Simulation summary

cubic perovskite AlNdO3, in the unit cell of GdAlO3 / PBE / density of electronic states g(E) within roughly 0.2 eV on either side of the Fermi level 1.363 states/eV per atom / spin polarization near the Fermi level 100 % / maximum local spin moment 2.854 μB
C3Si (P6_3mc) / PET-OMat-S (machine-learned potential) (remark: without LO-TO splitting) / highest Γ-point phonon frequency 1111 1/cm
alpha-Si3N4 / PBE / V/N 10.7 A^3/atom; vs experimental value: volume 10.49 Å³/atom (diffraction)
Ti2Nb2CN3 (Pmmm), +0.5% uniaxial strain along [010] / PBEsol / density of electronic states g(E) within roughly 0.2 eV on either side of the Fermi level 0.400 states/eV per atom / energy difference ΔE with respect to the unstrained lattice 0.446 meV per atom / tension-positive uniaxial stress 3.180 GPa
cubic ZrN / optB88-vdW / density of electronic states g(E) within roughly 0.2 eV on either side of the Fermi level 0.339 states/eV per atom / average electron speed at the Fermi level 10.11 10⁵ m/s
HgVLu (I4mm) / PET-OMat-S (machine-learned potential) (remark: not the ground state; without LO-TO splitting) / highest Γ-point phonon frequency 155 1/cm
Janus SnSSe (P3m1), -1% biaxial strain in the (0001) plane / LDA / electron effective mass 0.29 m_0
NbZrSrBaO6 (F-43m) / PBEsol / V/N 13.8 A^3/atom
ordered HfSn0.5Si0.5O4 (I-4m2) / LDA / electron effective mass 0.59 m_0
Nb2ZrBa3O9 (P4/mmm) / SevenNet-l3i5 (machine-learned potential) / V/N 14.7 A^3/atom
beta-cristobalite SiO2 (I-42d), +1% biaxial (001) strain at constant perpendicular cell length / PBE+D4 / calculated smallest direct gap 5.928 eV; vs experimental value: unstrained SiO2 (P42/mnm): optical gap 8.75 eV (single crystal, 290 K, optical absorption threshold)
8H-ZnS, biaxially strained by -2% in the (0001) plane / HSE06@PBE / calculated bandgap 3.45 eV; vs experimental value: unstrained ZnS (8H, P63mc): band gap 3.83 eV